Computed values

At the r2SCAN level, GdVO4 (P4/nbm) (at 300 K) shows a lattice thermal conductivity of 6.6 W/(m K), an isotopically pure lattice thermal conductivity of 6.6 W/(m K), a lattice thermal conductivity in 100 nm grains of 4.7 W/(m K), a lattice thermal diffusivity of 2.6 mm²/s, an isochoric heat capacity of 2.57 MJ/(m³ K) and a heat capacity weighted anharmonic linewidth percent of frequency of 2.3. Experiment gives GdVO4 (I41/amd) a thermal conductivity of 10.5 W/(m K) (along c, 295 K, quasi-one-dimensional flash method).